Computed values

Formula	Space group	System	experiment	Theory	Remark	Result
InAlSe2	I-42d	at 0.5 GPa	-	PBEsol0	-	calculated E$_g$^dir 2.834 eV
Sn$_4$PdSc$_5$	P4/mmm	-	-	r2SCAN+SOC	-	average DOS within approximately ±0.2 eV of the Fermi level 0.872 states/eV per atom
paraelectric NbLiO$_3$	-	-	NbLiO3 (R3c): longitudinal speed of sound 6.57 km/s (acoustic velocity for backward Brillouin scattering), transverse speed of sound 3.57 km/s, Debye temperature 560 K (calorimetric, approximate; same value from elastic constants); NbLiO3 (trigonal, R3c): Poisson's ratio 0.258 (single crystal, 293 K, Hill average of single-crystal constants, adiabatic, resonance)	SevenNet-l3i5 (machine-learned potential)	-	C44 87.34 GPa; Poisson's ratio from the Hill-averaged bulk and shear moduli 0.263; v$_L$ (polycrystal) 7.522 km/s; v$_t$ (polycrystal) 4.268 km/s; Debye temperature from elastic constants 632.5 K
CeBiO2Te	P21/m	-	-	HSE	-	highest spin magnetic moment among all atomic sites 0.960 μB
C$_{10}$H$_{24}$Cu$_2$N$_4$O$_8$	P-1	under 2 GPa	-	rev-vdW-DF2+U	not the ground state	highest spin magnetic moment among all atomic sites 0.609 μB
Ga$_2$Se$_2$S	Cm	with the lattice vectors of Sb$_2$Se$_2$S	-	HSE	doubtful: a control may not isolate what it is meant to, or may not be quite as described	calculated electronic band gap 1.15 eV
PtTlPO6	No. 149	-	-	MACE-MPA-0 (machine-learned potential)	-	heat of formation -1.22 eV atom⁻¹
ScGeBiTe$_4$	-	isolated sheet	-	WC	doubtful	E$_{vac}$ − E$_{CBM}$ 4.87 eV
ordered ScGa$_2$Al$_{0.5}$In$_{0.5}$O$_6$	C2	uniaxially strained by -2% along [100]	-	GGA-PBEsol	doubtful	hole effective mass m$_h$* harmonically averaged over directions 2.421 m_0
BaZnInGa2	Imm2	-	-	LDA	-	heat of formation -0.43 eV atom⁻¹
LaCrO3	R-3c	+1.5% biaxial strain in the (10-10) plane	-	GGA-PBEsol	-	total magnetic moment per atom 0.00 Bohr magnetons per atom
GaYN$_2$	P-3m1	-	-	GGA-PBEsol	-	volume 11.9 Å³ per atom
SrHOCl	P6$_3$mc	biaxial ε$_∥$ = +1.5%, (11-20) plane	-	r²SCAN	doubtful	hole effective mass m$_h$* harmonically averaged over directions 3.697 m_0
RuV$_7$	I4/mmm	-	-	rSCAN	doubtful: it includes the strain energy of another functional's geometry	heat of formation -0.19 eV atom⁻¹
In2Al4Sb3As3	P3m1	on the lattice of Ga2Al4Sb3As3	-	r²SCAN	-	calculated electronic band gap 0.18 eV
Mg$_2$SnZn$_2$Se$_5$	I4mm	-	-	r2SCAN+rVV10	-	average DOS within approximately ±0.2 eV of the Fermi level 0.151 states/eV per atom
SnTiO$_4$	I-4m2	-	-	rigid-ion Morse (force field)	-	volume 12.3 Å³ per atom
Al$_4$Ag$_2$PtIr	P4mm	-	-	r²SCAN	-	average DOS within approximately ±0.2 eV of the Fermi level 0.272 states/eV per atom
FeTa$_4$Hf	C2/m	-	-	AM05	-	total magnetic moment per atom 0.03 Bohr magnetons per atom
GeO$_2$	C2/m	-	GeO2 (P42/mnm): volume 9.20 Å³/atom (diffraction)	GGA-PBEsol	-	volume 21.5 Å³ per atom
PbV$_3$C	Cmcm	-	-	PET-OMAD-S (machine-learned potential)	-	heat of formation -0.16 eV atom⁻¹
Sr$_2$GeO$_2$S$_2$	C2/m	with the lattice vectors of Sr$_2$SnO$_2$S$_2$	-	WC	-	calculated electronic band gap 1.59 eV
Sn$_3$Te$_4$	R-3m	-	-	r²SCAN	doubtful: it includes the strain energy of another functional's geometry	heat of formation -0.21 eV atom⁻¹
BaAl4O7	C2/c	-	-	r²SCAN	-	a-axis length 13.19 Å; lattice parameter b 9.248 Å; unit-cell parameter c 5.614 Å; volumetric mass density 3.578 g/cc; nearest-neighbor distance averaged over all atoms 1.826 Å; conventional unit cell angle β 104.5 degrees